| Compound | Symmetry | Case | Method | Bulk modulus [GPa] | measured |
|---|---|---|---|---|---|
| Sc4AlN5 | Immm | - | GGA-PBEsol | 218 | - |
| SrZnO2 | P3m1 | under 0.5 GPa | CHGNet 0.3.0 (machine-learned potential) | 84 | - |
| SnGeC6 | P-42m | - | PET-OMat-S (machine-learned potential) | 217 | - |
| SrAl2Ag | P4/mmm | - | PET-OMat-S (machine-learned potential) | 47 | - |
| TiCuPtAl | P4mm | - | SevenNet-l3i5 (machine-learned potential) | 133 | - |
| zincblende HfC | F-43m | - | GGA-PBE | 167 | HfC (Fm-3m): bulk modulus = 242 GPa (room-temperature experiment of Brown et al. 1966) |
| MgS | Fm-3m | same cell size and shape as MgSe | GGA-PBE | 37 | MgS (Fm-3m): bulk modulus = 78.9 GPa (powder, high-pressure equation of state) |
| SnSi5 | P3m1 | - | GGA-PBE | 74 | - |